DFT results

monoclinic Zr5TiN in #8 | PET-OMat-S (machine-learned potential) | ΔH_f: -0.52 eV per atom
A15 Nb3Al in #223 | r2SCAN | ΔH_f: -0.23 eV per atom; vs expt.: formation enthalpy -77 kJ/mol (powder, 298 K, Knudsen effusion vapour pressure)
orthorhombic Fe5PtPdNi3 in #38 | BLYP (remark: doubtful: it includes the strain energy of another functional's geometry) | ΔH_f: -0.05 eV per atom
orthorhombic Lu2HfIn5 in #65 | HSE06 | ΔH_f: -0.33 eV per atom
Pd9NiSn2 in P4/mmm | AM05 (remark: not the ground state; doubtful) | ΔH_f: -0.34 eV per atom
trigonal Ti3Si5C8 in #156 | PBEsol | ΔH_f: -0.13 eV per atom
orthorhombic Sr2Sc2CuAgTe6 in #38 | PET-OMAD-S (machine-learned potential) | ΔH_f: -1.11 eV per atom
monoclinic RhCo4Pt3 in #12 | r2SCAN | ΔH_f: -0.07 eV per atom
SrHN in Cmcm | LDA (remark: doubtful: it includes the strain energy of another functional's geometry) | ΔH_f: -0.94 eV per atom
Sc2Se3 in R-3c | PBEsol | ΔH_f: -1.67 eV per atom
WPd12 in Im-3 | HSE06 (remark: doubtful: it includes the strain energy of another functional's geometry) | ΔH_f: -0.07 eV per atom
tetragonal CoIr3Pt4Si4 in #121 | SevenNet-l3i5 (machine-learned potential) | ΔH_f: -0.53 eV per atom
orthorhombic MgAg2SnTe2Se2 in #42 | HSE06 | ΔH_f: -0.50 eV per atom
tetragonal LaRhNiSnAs in #129 | SevenNet-0 (machine-learned potential) | ΔH_f: -0.82 eV per atom
monoclinic Hf4InN in #10 | r2SCAN+rVV10 (remark: doubtful: it includes the strain energy of another functional's geometry) | ΔH_f: -0.80 eV per atom
zinc-blende AlAs in F-43m | PBEsol+D3(BJ) (remark: doubtful: it includes the strain energy of another functional's geometry) | ΔH_f: -0.36 eV per atom; vs expt.: formation enthalpy -27.8 kcal/mol (298 K)